Sc2BiS [R-3m, no. 166] was studied in BLYP (remark: doubtful: it includes the strain energy of another functional's geometry), where its ΔE_f equals -1.17 eV per atom.
Within DD-PBE0, PtN2O2 [R-3m] (+2.4% uniaxial strain along [1-100]) is found to have a computed lowest direct band-gap energy E_dir of 3.800 eV and a median ħω of optical transitions of 7.093 eV.
TaP [Fm-3m, no. 225] was studied in LDA, where its electronic DOS in a window of about ±0.2 eV centered on the Fermi energy equals 0.650 states/eV per atom, its ⟨v_F⟩ equals 7.420 10⁵ m/s, its Hill-averaged shear modulus G_H equals 85.03 GPa, its Hill Young's modulus E_H equals 224.5 GPa, its energy per atom referenced to the I41md structure equals 531.3 meV per atom and its isotropic Poisson ratio (VRH) equals 0.320.
Within HSE, InCuTiCl6 [P312, no. 149] (under biaxial strain of -1.5% in the (0001) plane) is found to have a volume per atom of 27.3 Å3/atom.
C4H10NO5Re [Pca2_1, no. 29] (pressure: 1 GPa) was studied in r²SCAN+D3(BJ) (remark: doubtful), where its orientationally averaged effective hole mass (harmonic average) equals 7.384 m₀.
Y3Rh2PtIn3 [P-62m, no. 189] was studied in r²SCAN (remark: doubtful), where its electronic DOS in a window of about ±0.2 eV centered on the Fermi energy equals 0.582 states/eV per atom.
palmierite-type Sr3V2O8 (-1.5% [1-100] uniaxial strain) was studied in GGA-PBEsol, where its volume per atom equals 13.7 Å3/atom. In the lab, unstrained Sr3V2O8 (R-3m) shows a volume of 14.10 Å³/atom (diffraction).
Within r²SCAN, cubic BaTiO3 (pressure: 16 GPa) is found to have a computed lowest direct band-gap energy E_dir of 2.395 eV. As measured, BaTiO3 (Pm-3m) at ambient pressure has a band gap of 3.41 eV (thermal gap from high-temperature equilibrium conductivity (above 600 C), conductivity minimum vs PO2).
Within WC, PtNi3Ge2 [P3m1, no. 156] is found to have an electronic DOS in a window of about ±0.4 eV centered on the Fermi energy of 0.525 states/eV per atom.
Hf5TaSiC3 [P3m1, no. 156] was studied in vdW-DF3-opt1, where its computed band-gap energy equals 0.00 eV.
Within r²SCAN, Nb2Mn3Co [R-3m] is found to have a volume per atom of 12.8 Å3/atom.
AgFeTi3O8 [Cm] was studied in PBE+U, where its unit-cell parameter a equals 12.44 Å, its b-axis lattice constant equals 3.820 Å, its c-axis length equals 6.637 Å and its conventional unit-cell parameter β equals 107.3 degrees.
Within SevenNet-l3i5 (machine-learned potential), ε-Ti2N [P4_2/mnm, no. 136] is found to have a volume per atom of 12.4 Å3/atom. Experiment gives it a volume of 12.37 Å³/atom (diffraction).
Within MACE-MPA-0 (machine-learned potential), Ir3Ni [R-3m] is found to have a bulk modulus K of 343 GPa.
Within PBEsol+DMFT, MnTiCl6 [R-3, no. 148] ([11-20], [0001] shear strain component = +2.25%) is found to have a largest persistent d-electron local moment in the paramagnet of 4.849 Bohr magnetons and a max. instantaneous d moment of 4.865 Bohr magnetons.
Cu2ZnSnS2Se2 [P1, no. 1] (P1 ordered phase, 50% dissimilar pairs) was studied in optB88-vdW (remark: doubtful: it includes the strain energy of another functional's geometry), where its E − E(C2 ordering) equals 3.373 meV per atom.